r²SCAN gives MgSr5 [P4/mmm] a mean atomic volume of 50.2 Å^3/atom.
PET-OMAD-S (machine-learned potential) predicts that AuBa [P63/mmc] has a mean atomic volume of 33.3 Å^3/atom. In the lab, AuBa (Pnma) shows a volume of 32.83 Å³/atom (diffraction).
HISS predicts that SnZnCu2Se4 [I-42m] ((110)-plane biaxial strain: +2%) has a mean atomic volume of 23.7 Å^3/atom. As measured, unstrained SnZnCu2Se4 (I-42m) has a volume of 22.93 Å³/atom (diffraction).
MACE-MPA-0 (machine-learned potential) predicts that Al2AsSb [P3m1] ((0001)-plane biaxial strain: +0.5%) has a mean atomic volume of 26.6 Å^3/atom.
GGA-PBEsol predicts that Pt2SiGe3 [Pm] has a mean atomic volume of 17.0 Å^3/atom.
PET-MAD-S 1.6 (machine-learned potential) gives La4O4TeS [Cmmm] (+1.6% biaxial strain in the (100) plane) a mean atomic volume of 21.5 Å^3/atom.
SCAN predicts that TlLi3 [Fm-3m] (at 4.5 gigapascals) has a mean atomic volume of 15.6 Å^3/atom. In experiments on TlLi3 (Fm-3m) at ambient pressure, the volume is 18.55 Å³/atom (diffraction).
SevenNet-0 (machine-learned potential) gives NiIr2La2 [C2/m] a mean atomic volume of 21.7 Å^3/atom.
r²SCAN predicts that MgSeO4 [I-4] ((001)-plane biaxial strain: +0.75%) has a mean atomic volume of 18.6 Å^3/atom.
HSE predicts that RhGe2 [I4/mcm] has a mean atomic volume of 15.5 Å^3/atom.
Hartree-Fock predicts that chalcopyrite AlCuSe2 has a mean atomic volume of 24.7 Å^3/atom. In experiments on it, the volume is 21.54 Å³/atom (diffraction).
PET-OMat-S (machine-learned potential) gives Sn2PbTe2Se [C2] a mean atomic volume of 32.4 Å^3/atom.
r2SCAN+D3(BJ) predicts that AlLaSb2S6 [R3m] has a mean atomic volume of 23.9 Å^3/atom.
HISS gives Sn3AgEu [I4mm] a mean atomic volume of 27.7 Å^3/atom.
TM gives GaNiPtSc [P-6m2] a mean atomic volume of 15.6 Å^3/atom.
HSE gives Ag2RbKSe2 [P4mm] a mean atomic volume of 27.7 Å^3/atom.